Formula, Space group, System, Functional, Result, lab value
Ta6B4C5, "C2/m, monoclinic", ISPIN = 1, DFT (r2SCAN), ρ_calc 12.80 g/cc; E_coh 7.91 eV per atom; N(EF) 0.196 per eV per atom, -
Hf3SiC2, P63/mmc, -, DFT (r2SCAN), cell volume per atom 15 Å³/atom, -
RbMo2O4, P-1, -, DFT (r2SCAN), shear modulus 41 GPa; Young's modulus (Y) 107 GPa, -
trigonal Se, "P3_121, trigonal", -, r2SCAN+rVV10, ρ_calc 4.86 g/cc; decomposition energy (negative if stable) 0 meV atom⁻¹; E_coh 2.69 eV per atom, "density = 4.79 g/cm³ (hexagonal (metallic)), cohesive energy = 227.2 kJ/mol (standard enthalpy of atomization)"
ordered K2Te0.5Se0.5, "P4/mmm, tetragonal", -, r2SCAN+rVV10, cell volume per atom 41 Å³/atom, -
Cu7V6Li, "C2/m, monoclinic", -, DFT (r2SCAN), calculated energy gap 0.0 eV, -
Ca12Si3O20H4, "P-42_1c, tetragonal", -, DFT (PBEsol), net magnetic moment μ 0.0 μB per atom, -
InZnMg2LiO5, "P1, triclinic", -, DFT (r2SCAN), formation energy per atom -2.2 eV per atom, -
Eu4ZrN4, R-3m, -, DFT (r2SCAN), formation energy per atom -1.3 eV per atom, -
CuF, "P3_121, trigonal", -, DFT (r2SCAN), net magnetic moment μ 0.0 μB per atom, -
Sn, "P4_32_12, tetragonal", -, r2SCAN+rVV10, net magnetic moment μ 0.0 μB per atom, -
Ga2MgGeP4, "I-42m, tetragonal", -, evGW0, calculated energy gap 2.5 eV, -
(130) Be3CdSe4 surface, "Pna2_1, orthorhombic", -, r2SCAN+rVV10, surface formation energy 0.6 J m-2, -
NbLi3O4, "P2/c, monoclinic", -, DFT (r2SCAN), cell volume per atom 9 Å³/atom, "NbLi3O4 (C2/m): volume = 9.39 Å³/atom (20 K, diffraction)"
SnCdS2, "R-3m, rhombohedral", -, r2SCAN+rVV10, donor level depth EC − ED (hydrogenic model) 0.3 meV; effective donor Bohr radius aD 218.7 Å; total (electronic + ionic) dielectric constant ε0 for screening of a point charge 113.4, -
SrLa2Sc2Al2SiO12, I41/acd, -, hybrid DFT (HSE06), cell volume per atom 13 Å³/atom, -
LaOs2B2, Fddd, (110) surface, DFT (r2SCAN), surface formation energy 1.9 J m-2, -
V4CrAl6SiO24, "P1, triclinic", -, hybrid DFT (HSE06), calculated energy gap 2.8 eV, -
KAg2VO4, I4/mcm, -, r2SCAN+rVV10, cell volume per atom 17 Å³/atom, -
Pd16Li21H21, "I4/mmm, tetragonal", -, DFT (r2SCAN), formation energy per atom -0.4 eV per atom, -
ReW2Si, "P4/nmm, tetragonal", -, DFT (r2SCAN), net magnetic moment μ 0.0 μB per atom, -
V2Ca3O8, "I4_122, tetragonal", -, DFT (r2SCAN), shear modulus 33 GPa; Young's modulus (Y) 88 GPa, -
Na2SnSe2S, C2/m, (131) surface, DFT (r2SCAN), surface formation energy 0.3 J m-2, -
GeNb2Te4, "P-1, triclinic", -, hybrid DFT (HSE06), calculated direct gap Eg^dir 0.49 eV; calculated band gap including spin-orbit coupling 0.22 eV, -
Ga3F8, Cc, -, DFT (r2SCAN), formation energy per atom -2.8 eV per atom, -
Sc8C3N, "R-3m, rhombohedral", -, DFT (r2SCAN), surface energy of the most stable facet and termination 1.31 J m-2; work function ϕ of the energetically favoured termination of the easiest-to-form crystal face 4.29 eV, -
Hf3Sr4Ba2O10S2, "Cmce, orthorhombic", -, DD-r2SCANH with spin-orbit coupling, excess of the smallest direct bandgap over the fundamental bandgap at the DD-r2SCANH level 0.00 eV, -
Al4Ga3MnO12, "P-1, triclinic", -, r2SCAN+U, cell volume per atom 9 Å³/atom, -
Th2YGeSi4, "Fdd2, orthorhombic", -, hybrid DFT (HSE06), net magnetic moment μ 0.0 μB per atom, -
YAlB2O6, "Ibam, orthorhombic", -, DFT (r2SCAN), calculated energy gap 5.2 eV, -
Ti2Ga2O7, "P2_1/c, monoclinic", -, hybrid DFT (HSE06), cell volume per atom 13 Å³/atom, -
BiPt2Nd2Pr3, "I-42m, tetragonal", species: O2, DFT (r2SCAN), exothermicity of the O2 uptake reaction 11.81 eV per molecule; first-step O2 uptake by mass 1.3 %, -